RbK7Co2O6 in C2/m was studied in PBE+U, where its lattice constant a equals 11.82 Å, its lattice constant b equals 5.097 Å, its lattice constant c equals 11.73 Å and its β of the conventional cell equals 93.00 °.
MoSeTe in R3m was studied in PBE+D3(BJ), where its lattice constant a equals 3.390 Å, its lattice constant c equals 19.69 Å, its density equals 7.688 g/cm³ and its mean distance to the nearest neighbour equals 2.594 Å.
W4S3Se4Te in P3m1, no. 156 (at p = 2 GPa) was studied in r²SCAN+D3(BJ), where its lattice constant a equals 3.255 Å, its lattice constant c equals 25.29 Å, its density equals 9.125 g/cm³, its mean distance to the nearest neighbour equals 2.490 Å, its shortest distance from Se to its first shell of neighbours equals 2.511 Å and its longest distance from Se to its first shell of neighbours equals 2.525 Å.
ScGe2NbO8 in I-4, no. 82 was studied in DFT (PBEsol), where its lattice constant a equals 4.793 Å, its lattice constant c equals 10.41 Å, its density equals 5.710 g/cm³, its mean distance to the nearest neighbour equals 1.830 Å, its shortest distance from Nb to its first shell of neighbours equals 2.024 Å and its longest distance from Nb to its first shell of neighbours equals 2.198 Å.
Ga6ZnSiN8 in Pm, no. 6 was studied in DFT (PBEsol), where its lattice constant a equals 5.504 Å, its lattice constant b equals 3.140 Å, its lattice constant c equals 10.28 Å, its density equals 5.830 g/cm³, its mean distance to the nearest neighbour equals 1.884 Å and its β of the conventional cell equals 90.25 °.
In the lab, GaAs (P63mc) shows a = 3.989, c = 6.564 Å (powder). In the lab, GaAs (F-43m) shows a density of 5.3 g/cm³ (298 K). Within r2SCAN meta-GGA, wurtzite gallium arsenide is found to have a lattice constant a of 3.994 Å, a lattice constant c of 6.589 Å, a density of 5.277 g/cm³, a mean distance to the nearest neighbour of 2.451 Å, a shortest distance from As to its first shell of neighbours of 2.451 Å and a longest distance from As to its first shell of neighbours of 2.463 Å.
In experiments on unstrained Si3N4 (hexagonal, P31c), a = 7.748, c = 5.618 Å (298 K, hexagonal form with the longer c axis). In experiments on unstrained Si3N4 (α, P31c), the density is 3.18 g/cm³ (x-ray diffraction). α-silicon nitride in P31c, no. 159 ((0001) biaxial strain, ε = +1%) was studied in DFT (PBE), where its lattice constant a equals 7.889 Å, its lattice constant c equals 5.631 Å, its density equals 3.070 g/cm³, its mean distance to the nearest neighbour equals 1.746 Å, its shortest distance from N to its first shell of neighbours equals 1.739 Å and its longest distance from N to its first shell of neighbours equals 1.766 Å.
Measurements on BiKO2 (C2/c) find a = 7.831, b = 7.909, c = 5.969 Å (single crystal, single-crystal diffraction, on the paper's own axes). Within DFT (PBE), BiKO2 in C2/c, no. 15 is found to have a lattice constant a of 7.946 Å, a lattice constant b of 8.245 Å, a lattice constant c of 6.077 Å, a density of 5.715 g/cm³, a mean distance to the nearest neighbour of 2.268 Å and a β of the conventional cell of 125.2 °.
Ta2AsP in Imm2, no. 44 (under uniaxial strain of +3% in the [010] direction) was studied in DFT (PBE), where its lattice constant a equals 3.343 Å, its lattice constant b equals 3.520 Å, its lattice constant c equals 11.47 Å, its density equals 11.51 g/cm³, its mean distance to the nearest neighbour equals 2.563 Å and its shortest distance from As to its first shell of neighbours equals 2.623 Å.
In the lab, unstrained Ag2V3S6Te (P-62m) shows a = 5.535, c = 8.025 Å (293 K, X-ray diffraction). Ag2V3S6Te in P-62m (+2.4% uniaxial strain along [1-100]) was studied in r2SCAN meta-GGA, where its lattice constant a equals 5.624 Å, its lattice constant c equals 8.006 Å, its density equals 5.292 g/cm³, its mean distance to the nearest neighbour equals 2.393 Å, its shortest distance from Te to its first shell of neighbours equals 2.630 Å and its longest distance from Te to its first shell of neighbours equals 2.630 Å.
ZnCdSrAs2 in P3m1, no. 156 ((0001) biaxial strain, ε = +3%) was studied in DFT (PBEsol), where its lattice constant a equals 4.450 Å, its lattice constant c equals 7.110 Å, its density equals 5.656 g/cm³, its mean distance to the nearest neighbour equals 2.760 Å, its shortest distance from Sr to its first shell of neighbours equals 3.140 Å and its longest distance from Sr to its first shell of neighbours equals 3.178 Å.
Within PBE+D3(BJ), TiSSe in P-3m1, no. 164 (under uniaxial strain of +2% in the [1-100] direction) is found to have a lattice constant a of 3.460 Å, a lattice constant c of 11.36 Å, a density of 4.532 g/cm³, a mean distance to the nearest neighbour of 2.476 Å, a shortest distance from Ti to its first shell of neighbours of 2.423 Å and a longest distance from Ti to its first shell of neighbours of 2.543 Å.
dicalcium ruthenate (Ca2RuO4) in Cmce, no. 64 ((001) biaxial strain, ε = -1%) was studied in r2SCAN meta-GGA, where its lattice constant a equals 12.39 Å, its lattice constant b equals 5.235 Å, its lattice constant c equals 5.352 Å, its density equals 4.692 g/cm³, its mean distance to the nearest neighbour equals 2.058 Å and its shortest distance from O to its first shell of neighbours equals 1.933 Å.
Measurements on Ni2In3 (P-3m1) at ambient pressure find a = 4.39 Å (experimental value quoted from a crystallographic compilation). Ni2In3 in P-3m1 (at 8 GPa) was studied in DFT (PBEsol), where its lattice constant a equals 4.258 Å, its lattice constant c equals 5.190 Å, its density equals 9.412 g/cm³, its mean distance to the nearest neighbour equals 2.572 Å, its shortest distance from Ni to its first shell of neighbours equals 2.567 Å and its longest distance from Ni to its first shell of neighbours equals 2.868 Å.
Within r2SCAN meta-GGA, GaCaLi in P-6m2, no. 187 is found to have a lattice constant a of 4.811 Å, a lattice constant c of 10.45 Å, a density of 2.777 g/cm³, a mean distance to the nearest neighbour of 2.927 Å, a shortest distance from Li to its first shell of neighbours of 2.777 Å and a longest distance from Li to its first shell of neighbours of 2.794 Å.
Within DFT (PBEsol), MnFeNi2 in Pmmm (-0.75% biaxial strain in the (010) plane) is found to have a lattice constant a of 2.458 Å, a lattice constant b of 3.560 Å, a lattice constant c of 4.912 Å, a density of 8.813 g/cm³, a mean distance to the nearest neighbour of 2.441 Å and a shortest distance from Fe to its first shell of neighbours of 2.456 Å.
Within rev-vdW-DF2, a 2D sheet of SnGeSeTe is found to have a lattice constant a of 4.216 Å, a lattice constant b of 4.564 Å, a mean distance to the nearest neighbour of 2.728 Å, a height between the outermost atoms of 8.689 Å, a shortest distance from Sn to its first shell of neighbours of 2.733 Å and a longest distance from Sn to its first shell of neighbours of 3.232 Å.
Within PBE+D3(BJ), MoWS4 in P-6m2, no. 187 (at p = 1.5 GPa) is found to have a lattice constant a of 3.138 Å, a lattice constant c of 11.89 Å, a density of 6.683 g/cm³, a mean distance to the nearest neighbour of 2.398 Å, a shortest distance from Mo to its first shell of neighbours of 2.394 Å and a longest distance from Mo to its first shell of neighbours of 2.394 Å.
When unstrained FeNi (tetrataenite, P4/mmm) is measured, the density is 8.275 g/cm³ (calculated from cell). When unstrained FeNi (tetrataenite, tetraauricupride type, P4/mmm) is measured, a = 2.533, c = 3.582 Å (primitive tetragonal cell, Z=1). L10 FeNi in P4/mmm, no. 123 (under uniaxial strain of +1.5% in the [001] direction) was studied in DFT (PBE), where its lattice constant a equals 2.504 Å, its lattice constant c equals 3.627 Å, its density equals 8.366 g/cm³, its mean distance to the nearest neighbour equals 2.504 Å, its shortest distance from Fe to its first shell of neighbours equals 2.504 Å and its longest distance from Fe to its first shell of neighbours equals 2.534 Å.
SnSiO4 in I-4, no. 82 ((110) biaxial strain, ε = +0.5%) was studied in DFT (PBEsol), where its lattice constant a equals 5.263 Å, its lattice constant c equals 7.789 Å, its density equals 3.245 g/cm³, its mean distance to the nearest neighbour equals 1.686 Å, its shortest distance from O to its first shell of neighbours equals 1.635 Å and its longest distance from O to its first shell of neighbours equals 1.635 Å.
Within PBE+D3(BJ), NbMoS4 in P-6m2 (+0.5% uniaxial strain along [1-100]) is found to have a lattice constant a of 3.233 Å, a lattice constant c of 11.95 Å, a density of 4.881 g/cm³, a mean distance to the nearest neighbour of 2.432 Å, a shortest distance from S to its first shell of neighbours of 2.414 Å and a longest distance from S to its first shell of neighbours of 2.452 Å.
As measured, unstrained MoN (hexagonal) has a density of 9.18 g/cm³ (theoretical density). As measured, unstrained MoN (hexagonal, P63mc) has a = 5.725, c = 5.608 Å (superstructure cell with doubled axes). delta-MoN in P63mc (-2% biaxial strain in the (0001) plane) was studied in DFT (PBE), where its lattice constant a equals 5.629 Å, its lattice constant c equals 5.728 Å, its density equals 9.294 g/cm³, its mean distance to the nearest neighbour equals 2.137 Å, its shortest distance from Mo to its first shell of neighbours equals 2.120 Å and its longest distance from Mo to its first shell of neighbours equals 2.214 Å.
Measurements on BaZrS3 (Pnma) find a = 7.053, b = 9.973 Å (orthorhombic distorted perovskite (GdFeO3 type), powder, Pnma setting, X-ray diffraction, on the paper's own axes). Within DFT (PBEsol), perovskite BaZrS3 in Pnma is found to have a lattice constant a of 7.082 Å, a lattice constant b of 9.934 Å, a lattice constant c of 6.949 Å, a density of 4.412 g/cm³, a mean distance to the nearest neighbour of 2.648 Å and a shortest distance from Ba to its first shell of neighbours of 3.141 Å.
AlGaO3 in Cm, no. 8 (under uniaxial strain of +1.5% in the [100] direction) was studied in DFT (PBE), where its lattice constant a equals 12.37 Å, its lattice constant b equals 2.999 Å, its lattice constant c equals 5.767 Å, its density equals 4.628 g/cm³, its mean distance to the nearest neighbour equals 1.845 Å and its shortest distance from Al to its first shell of neighbours equals 1.790 Å.